| Compound | Symmetry | Case | Functional | Remark | Calculated E_gap [eV] | lab value |
|---|---|---|---|---|---|---|
| Ta2W2Mo | Fmm2 | - | r2SCAN | - | 0.00 | - |
| In2AlGa3N6 | P31m | (10-10) surface, slab thickness = 14.8 Å | HSE06@PBE | - | 2.40 | - |
| ordered CdS0.5Se0.5 | P3m1 | (11-20) surface, slab thickness = 4.3 Å | HSE06@PBE | - | 3.08 | - |
| galena (lead(II) sulfide) | - | (1 1 0) surface, slab thickness = 12.5 Å | PBEsol | - | 0.95 | bulk PbS (NaCl type, Fm-3m): band gap = 0.42 eV |
| Bi4Sb4S6Te5Se | Pm | - | HSE06+D3(BJ) | - | 0.84 | - |
| CoMnAs | Pmm2 | - | PBEsol | - | 0.00 | - |
| CuPt-ordered GaP0.5As0.5 | R3m | - | PBEsol | - | 0.95 | GaP0.5As0.5 (alloy, F-43m): band gap = 2.0 eV (300 K) |
| chalcopyrite ZGP | - | (1 1 0) surface, slab thickness = 9.7 Å | HSE06 | - | 1.41 | bulk ZnGeP2 (chalcopyrite, I-42d): band gap = 2.2 eV (0 K, direct) |
| Ca3BN3 | P4/mmm | (1 1 0) surface, slab thickness = 12.6 Å | HSE06@PBE | - | 1.73 | - |
| CuBS2 | I-42d | (1 1 0) surface, slab thickness = 3.5 Å | revTPSS | - | 2.24 | CuBS2 (I-42d): optical gap = 3.61 eV (at an unstated temperature, by diffuse reflectance, on a powder) |
| fluorite-type platinum dialuminide | Fm-3m | (1 1 0) surface, slab thickness = 4.2 Å | PBEsol | - | 0.00 | bulk PtAl2 (Fm-3m): band gap = 0 eV (a metal, no gap) |
| orthorhombic zinc monoantimonide | - | (0 0 1) surface, slab thickness = 12.1 Å | r2SCAN | - | 0.49 | bulk ZnSb (orthorhombic, Pbca): band gap = 0.5 eV (indirect) |
| tungsten disulphide | - | freestanding sheet | optB86b-vdW | - | 1.82 | - |
| NbTiCaBaO6 | P4mm | - | RPBE | - | 0.00 | - |
| ordered Mg0.5Cd0.5Cl2 | P2/c | - | PBE0@PBE | - | 6.11 | - |
| TiHfPbCaO6 | Pm | - | PBEsol | - | 2.74 | - |
| ordered Cd0.5Mg0.25Zn0.25S0.5Se0.5 | Fmm2 | - | PBEsol | - | 1.10 | - |
| ordered In0.5Al0.5Sb | R3m | - | r2SCAN | - | 0.93 | - |
| Al2InP2As | P3m1 | (11-20) surface, slab thickness = 6.0 Å | PBEsol | - | 0.45 | - |
| ordered Mg0.25Zn0.75S0.5Te0.5 | P3m1 | (11-20) surface, slab thickness = 4.2 Å | PBE | - | 2.76 | - |
| CdH2 | Fm-3m | (1 1 1) surface, slab thickness = 8.8 Å | r2SCAN+D3(BJ)-ATM | doubtful: so small a gap may close between the k-points | 0.06 | - |
| CrTi3ZrN5 | I4mm | (110) surface, 8.6 Å film | HSE06 | - | 0.00 | - |
| germanium antimonide | Fm-3m | (0 0 1) surface, slab thickness = 11.4 Å | PBEsol | - | 0.00 | - |
| ordered CsMg0.5Zn0.5F3 | Fm-3m | - | LDA | - | 5.27 | - |